Crystal, Space group, Case, Method, Remark, Result, measured
tetragonal HgBeSiSe4, #82, in the BeHgGeSe4 lattice, r2SCAN meta-GGA, -, elastic constant C33 61.33 GPa; elastic constant C44 32.93 GPa; Poisson's ratio (Hill average) 0.249; longitudinal speed of sound in a polycrystal 3.692 km/s; transverse speed of sound in a polycrystal 2.135 km/s; elastic Debye temperature 243.6 K, -
MnFeSn, Pnma, -, GGA-PBEsol, -, volume 14 Å³/atom, -
trigonal calcium cadmium phosphide (CaCd2P2), #164, -, GGA-PBEsol, -, volume 22 Å³/atom, volume 22.28 Å³/atom (diffraction)
monoclinic Te3Se4, #12, at 4.5 GPa, vdW-DF3-opt2, doubtful: it relaxed to a cell whose proportions differ from the given one's by over 8%, volume 25 Å³/atom, -
orthorhombic Na2SiS3, #36, -, GGA-PBEsol, -, hole mass (harmonic mean over directions) 1.246 m_e, -
rhombohedral cadmium mercury sulfide (Cd3HgS4), #160, -, HSE06 hybrid DFT, -, computed smallest direct gap 1.485 eV, -
monoclinic intermetallic Ti3Co7, #12, -, MACE-MPA-0 (machine-learned potential), -, lowest optical phonon at the zone centre (negative if imaginary) 89.74 cm⁻¹, -
tetragonal copper tin silicide (Cu5SnSi), #123, "-3% [110] uniaxial strain, lateral dimensions fixed", DFT-LDA, -, computed band gap 0.0 eV, -